DFT-PBEsol run on anatase-type zirconium dioxide, under biaxial strain of +1.2% in the (110) plane finished: atomic volume = 14.3 Å3/atom [expt.: unstrained ZrO2 (P21/c): volume 11.72 Å³/atom (diffraction)]
DFT-PBEsol run on Ti4InSiC2 (space group P-6m2) finished: electrical resistivity at 300 K = 20.3 micro-ohm cm
DFT-PBEsol run on Ni4SnSiO8 (space group F-43m, No. 216) finished: vL (polycrystal) = 6.662 km s⁻¹, S-wave velocity of the polycrystalline material = 3.001 km s⁻¹, Debye temperature derived from elastic moduli = 466.1 K
hybrid DFT (HSE06) run on Ca6SiGeO2 (space group Imm2, No. 44), under an applied pressure of 2 GPa (remark: without LO-TO splitting) finished: top zone-centre optical mode = 404 1/cm